DFT results

RhCo [R-3m, No. 166], -3% biaxial strain in the (11-20) plane by MACE-MPA-0 (machine-learned potential) → strain energy 34.61 meV atom⁻¹, ⟨σ∥⟩ (tension positive) -14.79 GPa
WReTe4 [P-6m2, No. 187] by rev-vdW-DF2 → atomic volume 25.7 A^3/atom
CdI2-type PdTe2, at 6 GPa by revTPSS → computed E_gap 0.00 eV [measured: PdTe2 (P-3m1) at ambient pressure: band gap 0 eV (a metal, no gap)]
HfZrSnS6, atomically thin sheet, +2.4% biaxial strain in its plane by MACE-MPA-0 (machine-learned potential) → strain energy 11.57 meV atom⁻¹, mean in-plane stress (σxx + σyy)/2 (negative in compression) 1.813 N/m
Li4BaN2 [I41/amd, No. 141], +1% biaxial strain in the (110) plane by DFT-PBEsol (remark: doubtful) → directionally averaged hole effective mass (harmonic mean) 2.073 mₑ
Sr2NiTeO6 [I4/m, No. 87], +0.5% uniaxial strain along [001] by DFT-PBE (remark: not the ground state) → atomic volume 12.8 A^3/atom [measured: unstrained Sr2NiTeO6 (C2/m): volume 12.33 Å³/atom (diffraction)]
CrMoN2 [P-3m1], +2.4% biaxial strain in the (0001) plane by DFT-r2SCAN (remark: doubtful) → near-Fermi-level density of states (DOS, window half-width ≈ 0.2 eV) 0.709 states/eV per atom, average vF 4.054 10⁵ m/s
rutile ZnF2, +2.4% biaxial strain in the (001) plane, other dimensions held by DFT-PBE → computed E_gap 3.40 eV [measured: unstrained ZnF2 (P42/mnm): band gap 7.0 eV]